| formula | symmetry | case | experimental value | theory | remark | result |
|---|---|---|---|---|---|---|
| Al$_{4}$MgZnO$_{8}$ | F$\bar{4}$3m, cubic | -1% biaxial strain in the (111) plane | - | DFT-PBE | - | CBM effective mass 0.36 m_e |
| ordered AlP$_{0.5}$Sb$_{0.5}$ | R3m, rhombohedral | -1.5% biaxial strain in the (10-10) plane, other dimensions held | - | GLLB-SC | - | theoretical min. direct gap 1.210 eV |
| Ni$_{2}$NCl | P$\bar{4}$m2, tetragonal | - | - | DFT (LDA) | - | ΔH$_{f}$ -0.11 eV atom⁻¹ |
| Sc$_{2}$PI$_{3}$ | P4/mmm, tetragonal | - | - | BLYP | - | ΔH$_{f}$ -1.07 eV atom⁻¹ |
| TiTaRu$_{2}$ | Fm$\bar{3}$m, cubic | at 12 GPa | - | DFT-r2SCAN | - | average Fermi velocity 3.869 10⁵ m/s |
| Mn$_{2}$FePtZn$_{4}$ | Pmmm, orthorhombic | - | - | DFT-r2SCAN | - | volume per atom 13.8 Å³ per atom |
| Ir | Im-3m | - | Ir (Fm-3m): volume = 14.15 Å³/atom (diffraction) | SevenNet-l3i5 (machine-learned potential) | - | volume per atom 14.5 Å³ per atom |
| Cd2Sn2S3Se | P1 | on the lattice of Pb2Sn2S3Se | - | DFT-PBEsol | - | average nearest-neighbour interatomic distance 2.621 angstrom; average distance from the Cd site to its 6 nearest neighbors 2.899 angstrom |
| MoSe$_{2}$ | - | two-dimensional structure | - | DFT-PBE | - | average nearest-neighbour interatomic distance 2.543 angstrom; out-of-plane distance between the outermost atoms 3.342 angstrom; lattice constant a 3.321 angstrom; average distance from the Se site to its 3 nearest neighbors 2.543 angstrom |
| Ge$_{2}$BiSbTe$_{5}$ | P1, triclinic | P1 order with 67% unlike pairs | - | LAK | doubtful: it includes the strain energy of another functional's geometry | ΔH$_{f}$ 0.01 eV atom⁻¹ |
| InGaAsBi | P3m1, trigonal | - | - | DFT-r2SCAN | - | average Fermi velocity 3.450 10⁵ m/s |
| MgTa$_{2}$O$_{6}$ | P4$_{2}$/mnm, tetragonal | at 16 GPa | - | DFT-PBEsol | - | hole effective mass (harmonic mean over directions) 1.792 m_e |